formula, space group, case, method, result, measured
NiCu₂In, "P4/mmm, #123", -, r2SCAN, cell parameter a 3.707 angstrom; lattice parameter c 3.900 angstrom; theoretical density 9.316 g/cm^3; average nearest-neighbor distance ⟨dNN⟩ 2.621 angstrom, -
SnPb₃S₃Se, "R3m, #160", -, r2SCAN, cell parameter a 4.232 angstrom; lattice parameter c 41.48 angstrom; theoretical density 7.091 g/cm^3; average nearest-neighbor distance ⟨dNN⟩ 2.972 angstrom, -
ordered Mg₀.₄Cd₀.₆S, "R-3m, #166", -, r2SCAN, cell parameter a 3.790 angstrom; lattice parameter c 46.47 angstrom; theoretical density 4.707 g/cm^3; average nearest-neighbor distance ⟨dNN⟩ 2.663 angstrom, -
Ca6Sn2O, Fm-3m, -, HSE06, cell parameter a 9.862 angstrom; theoretical density 3.420 g/cm^3; average nearest-neighbor distance ⟨dNN⟩ 2.648 angstrom, -
SrZnO₂, "Pnma, #62", -, HSE06, cell parameter a 5.848 angstrom; cell parameter along the b axis 3.334 angstrom; lattice parameter c 11.33 angstrom; theoretical density 5.562 g/cm^3; average nearest-neighbor distance ⟨dNN⟩ 2.115 angstrom; min. Zn–1NN distance 1.950 angstrom, "a = 5.84, b = 3.35, c = 11.37 Å (diffraction, on the paper's own axes)"
In₂Au₄SbBi, "Fmmm, #69", -, PBEsol, cell parameter a 8.037 angstrom; cell parameter along the b axis 8.059 angstrom; lattice parameter c 11.41 angstrom; theoretical density 12.11 g/cm^3; average nearest-neighbor distance ⟨dNN⟩ 2.825 angstrom, -
CsRbLiRhBr6, P3m1, +3% biaxial strain in the (11-20) plane, r2SCAN, cell parameter a 7.629 angstrom; lattice parameter c 6.626 angstrom; theoretical density 4.098 g/cm^3; average nearest-neighbor distance ⟨dNN⟩ 2.760 angstrom; min. Li–1NN distance 2.715 angstrom; longest Li bond length in the first coordination shell 2.765 angstrom, -
CaZr₂TeO₈, "Cmmm, #65", -1.5% biaxial strain in the (001) plane, HSE06, cell parameter a 6.642 angstrom; cell parameter along the b axis 6.773 angstrom; lattice parameter c 6.653 angstrom; theoretical density 5.306 g/cm^3; average nearest-neighbor distance ⟨dNN⟩ 1.971 angstrom; min. Te–1NN distance 1.901 angstrom, -
zincblende CdS, -, -, r2SCAN, cell parameter a 5.878 angstrom; theoretical density 4.726 g/cm^3; average nearest-neighbor distance ⟨dNN⟩ 2.545 angstrom; min. S–1NN distance 2.545 angstrom; longest S bond length in the first coordination shell 2.545 angstrom, "a = 5.82 Å (zincblende, 300 K), density = 4.82 g/cm³ (cubic)"
Cu₂Ga₂Se₃S, "C2, #5", -, HSE06, cell parameter a 12.26 angstrom; cell parameter along the b axis 5.590 angstrom; lattice parameter c 5.566 angstrom; theoretical density 5.215 g/cm^3; average nearest-neighbor distance ⟨dNN⟩ 2.351 angstrom; lattice parameter β (conventional cell) 116.6 °, -
Al6As5Sb, P-4m2, at 2 GPa, r2SCAN, cell parameter a 4.041 angstrom; lattice parameter c 17.11 angstrom; theoretical density 3.912 g/cm^3; average nearest-neighbor distance ⟨dNN⟩ 2.462 angstrom; min. As–1NN distance 2.449 angstrom; longest As bond length in the first coordination shell 2.452 angstrom, -
Sr₂AuAs, "Fm-3m, #225", -, r2SCAN, cell parameter a 7.616 angstrom; theoretical density 6.724 g/cm^3; average nearest-neighbor distance ⟨dNN⟩ 3.298 angstrom; closest interatomic contact involving gold 3.298 angstrom, -
ZnN₆, "C2, #5", -2.4% biaxial strain in the (001) plane, r2SCAN, cell parameter a 10.72 angstrom; cell parameter along the b axis 5.495 angstrom; theoretical density 2.599 g/cm^3; average nearest-neighbor distance ⟨dNN⟩ 1.277 angstrom; min. N–1NN distance 1.134 angstrom; longest N bond length in the first coordination shell 1.218 angstrom, -
Ga₄Al₂AsSb₅, "P3m1, #156", -, r2SCAN, cell parameter a 4.298 angstrom; lattice parameter c 21.04 angstrom; theoretical density 5.014 g/cm^3; average nearest-neighbor distance ⟨dNN⟩ 2.608 angstrom, -
HfIrRh2, P4/mmm, -, r2SCAN, cell parameter a 3.924 angstrom; lattice parameter c 3.926 angstrom; theoretical density 15.84 g/cm^3; average nearest-neighbor distance ⟨dNN⟩ 2.775 angstrom, -
Hf₂N₂S, "Immm, #71", -3.6% uniaxial strain along [010], PBEsol, cell parameter a 3.528 angstrom; cell parameter along the b axis 3.975 angstrom; lattice parameter c 11.52 angstrom; theoretical density 8.575 g/cm^3; average nearest-neighbor distance ⟨dNN⟩ 2.197 angstrom; min. Hf–1NN distance 2.084 angstrom, -
Zr₃S₄Te₂, "P3m1, #156", -3% biaxial strain in the (0001) plane, r2SCAN+D3(BJ), cell parameter a 3.650 angstrom; lattice parameter c 18.86 angstrom; theoretical density 5.015 g/cm^3; average nearest-neighbor distance ⟨dNN⟩ 2.616 angstrom; min. Te–1NN distance 2.888 angstrom; longest Te bond length in the first coordination shell 2.890 angstrom, -
Nb3Rh, Pm-3n, -, r2SCAN, cell parameter a 5.148 angstrom; theoretical density 9.292 g/cm^3; average nearest-neighbor distance ⟨dNN⟩ 2.650 angstrom, a = 5.137 Å (A15)
ordered Si₂.₅Ge₁.₅C, "R3m, #160", at 4 GPa, r2SCAN, cell parameter a 3.526 angstrom; lattice parameter c 44.47 angstrom; theoretical density 3.978 g/cm^3; average nearest-neighbor distance ⟨dNN⟩ 2.083 angstrom; min. Ge–1NN distance 2.261 angstrom; longest Ge bond length in the first coordination shell 2.347 angstrom, -
Y4FeRuNi2, I4/mmm, -2.25% biaxial strain in the (110) plane, r2SCAN, cell parameter a 4.770 angstrom; lattice parameter c 13.01 angstrom; theoretical density 7.072 g/cm^3; average nearest-neighbor distance ⟨dNN⟩ 2.880 angstrom; min. Fe–1NN distance 2.880 angstrom; longest Fe bond length in the first coordination shell 2.880 angstrom, -
Hg2GeTe4, I-4, -, HSE06, cell parameter a 6.161 angstrom; lattice parameter c 12.35 angstrom; theoretical density 6.975 g/cm^3; average nearest-neighbor distance ⟨dNN⟩ 2.677 angstrom; min. Te–1NN distance 2.607 angstrom; longest Te bond length in the first coordination shell 2.864 angstrom, -
S, "P3₂21, #154", +0.75% uniaxial strain along [0001], HSE06+D3, cell parameter a 8.022 angstrom; lattice parameter c 4.359 angstrom; theoretical density 1.972 g/cm^3; average nearest-neighbor distance ⟨dNN⟩ 2.044 angstrom; min. S–1NN distance 2.043 angstrom; longest S bond length in the first coordination shell 2.048 angstrom, "unstrained S (S8 molecular solid, Fddd): density = 2.07 g/cm³ (298 K)"
Ta₄NiIr₇, "C2/m, #12", -1% biaxial strain in the (001) plane, r2SCAN, cell parameter a 7.791 angstrom; cell parameter along the b axis 7.533 angstrom; lattice parameter c 6.365 angstrom; theoretical density 19.87 g/cm^3; average nearest-neighbor distance ⟨dNN⟩ 2.680 angstrom; min. Ni–1NN distance 2.692 angstrom, -
ZrSn₂Se₄Te₂, "P3m1, #156", +1.5% biaxial strain in the (0001) plane, r2SCAN+D3(BJ), cell parameter a 3.945 angstrom; lattice parameter c 18.95 angstrom; theoretical density 5.851 g/cm^3; average nearest-neighbor distance ⟨dNN⟩ 2.773 angstrom; min. Se–1NN distance 2.696 angstrom; longest Se bond length in the first coordination shell 2.753 angstrom, -
AgCuMgSnTe₄, "I-4, #82", -, r2SCAN, cell parameter a 6.365 angstrom; lattice parameter c 12.53 angstrom; theoretical density 5.395 g/cm^3; average nearest-neighbor distance ⟨dNN⟩ 2.660 angstrom; min. Te–1NN distance 2.575 angstrom; longest Te bond length in the first coordination shell 2.821 angstrom, -
BaPtCuZn, R3m, -, r2SCAN, cell parameter a 4.392 angstrom; theoretical density 8.312 g/cm^3; average nearest-neighbor distance ⟨dNN⟩ 2.683 angstrom, -
KSnFI₂, "P2₁/m, #11", +1.5% biaxial strain in the (001) plane, r2SCAN+D3(BJ), cell parameter a 8.387 angstrom; cell parameter along the b axis 4.555 angstrom; lattice parameter c 9.032 angstrom; theoretical density 4.433 g/cm^3; average nearest-neighbor distance ⟨dNN⟩ 2.648 angstrom; min. I–1NN distance 3.158 angstrom, -
Cr₆O, "P-31m, #162", -, r2SCAN, cell parameter a 4.544 angstrom; lattice parameter c 4.203 angstrom; theoretical density 7.245 g/cm^3; average nearest-neighbor distance ⟨dNN⟩ 1.929 angstrom, -
GeO₂, "Pna2₁, #33", -0.5% uniaxial strain along [100], r2SCAN, cell parameter a 5.121 angstrom; cell parameter along the b axis 7.128 angstrom; lattice parameter c 5.053 angstrom; theoretical density 3.768 g/cm^3; strain averaged over the two transverse directions 0.090 %, unstrained GeO2 (phase not stated): density = 4.25 g/cm³
Sr2Au, Pnnm, +1.2% biaxial strain in the (010) plane, r2SCAN, cell parameter a 7.338 angstrom; cell parameter along the b axis 7.498 angstrom; lattice parameter c 4.586 angstrom; theoretical density 4.899 g/cm^3; average nearest-neighbor distance ⟨dNN⟩ 3.134 angstrom; min. Sr–1NN distance 3.134 angstrom, -
Ti₂AgAl₃, "R-3m, #166", -, r2SCAN, cell parameter a 5.231 angstrom; lattice parameter c 12.34 angstrom; theoretical density 4.848 g/cm^3; average nearest-neighbor distance ⟨dNN⟩ 2.683 angstrom, -
TiTaNi₂Al₄, "Pmm2, #25", -3% uniaxial strain along [001], r2SCAN, cell parameter a 2.965 angstrom; cell parameter along the b axis 4.345 angstrom; lattice parameter c 8.802 angstrom; theoretical density 6.651 g/cm^3; average nearest-neighbor distance ⟨dNN⟩ 2.530 angstrom; min. Ni–1NN distance 2.422 angstrom, -